TbGa2 (P6/mmm): theory against experiment

Lattice constant c: calculated: DFT-PBEsol 3.986 Å | measured: 4.015 Å (diffraction); 4.095 Å (AlB2 type)
Lattice constant a: calculated: DFT-PBEsol 4.191 Å | measured: 4.209 Å (diffraction); 4.18 Å (diffraction)
Formation energy: calculated: DFT-PBE -0.658 eV/atom; DFT-r2SCAN -0.785 eV/atom | measured: -216.9 kJ/mol, or -0.7493 eV/atom (formation enthalpy, high-temperature direct synthesis calorimetry)